Computed values

- germanium diselenide (P-3m1, #164), freestanding sheet, 4 layers: RPBE+D3 (remark: doubtful) work function 5.22 eV
- (010) Co1 Cu1 Si2 surface (Pmn21, #31), 10.3 Å film: GGA-PBE work function 4.57 eV
- S6 Ta2 W1 (Cm, #8), freestanding sheet, 1 layer: PBE+D3(BJ) work function 5.87 eV
- (001) bcc indium surface, 5.7 Å film: r²SCAN work function 4.15 eV; vs experiment: In (phase not stated): work function = 4.12 eV (polycrystal or average over low-index faces)
- MgCuAl2 (Cmcm), (001) surface, 14.2 Å film: GGA-PBE work function 4.38 eV
- (001) rock-salt titanium nitride surface (Fm-3m, #225), 8.5 Å film: RPBE work function 2.58 eV; vs experiment: TiN (Fm-3m): work function = 4.7 eV
- (110) Be1 Cu1 Ir1 Li1 surface (F-43m, #216), 9.8 Å film: r²SCAN work function 3.69 eV
- (010) Al2 Co1 Ni1 surface (Pmc21, #26), 9.8 Å film: revPBE work function 3.94 eV
- (100) Co1 Cu2 surface (C2/m, #12), 18.4 Å film: r²SCAN work function 4.88 eV
- I1 P1 W1 (P63mc, #186), freestanding sheet, 3 layers: PBE+D3(BJ) (remark: doubtful) work function 3.10 eV
- (110) Al1 Pt1 surface (P4/mmm, #123), 13.5 Å film: GGA-PBEsol work function 4.84 eV
- sodium thallide, slab cut parallel to the (110) plane, about 8 Å thick, with Cd for the outermost Na: DFT-LDA work function 4.17 eV
- MnAu2Al (Fm-3m), (110) surface, 9.0 Å film: DFT-LDA work function 4.86 eV
- CeNi2SiGe (I4mm), (100) surface, 6.1 Å film: r²SCAN work function 3.87 eV
- (0001) hexagonal tantalum disilicide surface, 4.4 Å film: GGA-PBE work function 4.36 eV; vs experiment: TaSi2 (P6422): work function = 4.75 eV
- (001) C54-titanium disilicide surface, 10.7 Å film: RPBE work function 3.56 eV; vs experiment: TiSi2 (Fddd): work function = 3.95 eV
- (10-10) Cu5 Zn1 surface (P-3m1, #164), 4.4 Å film: GGA-PBEsol work function 4.59 eV
- Ti2CoAuGe2 (Pmn21), (100) surface, 7.6 Å film: GGA-PBEsol work function 4.60 eV
- dicalcium nitride, slab cut parallel to the (11-20) plane, about 9 Å thick, with Ba for the outermost Ca: GGA-PBEsol work function 2.01 eV
- (110) ordered CdS0.5Se0.5 surface (P4/mmm, #123), 11.1 Å film: GGA-PBEsol work function 5.17 eV
- Ga1 In2 S3 Se1 (P3m1, #156), freestanding sheet, 1 layer: PBEsol+D3(BJ) (remark: doubtful) work function 3.68 eV
- (110) tetragonal tungsten disilicide surface (I4/mmm, #139), 6.8 Å film: GGA-PBEsol work function 4.43 eV; vs experiment: WSi2 (I4/mmm): work function = 4.62 eV
- (11-20) ordered Sn0.5Si0.5C surface (P3m1, #156), 5.0 Å film: GGA-PBE work function 4.81 eV
- ordered BiSbSe0.5S1.5Te, neutral Te monovacancy (V_Te) (next to 2 Bi and 4 Sb) in a sheet, 20-atom cell: GGA-PBE (remark: doubtful) work function 5.00 eV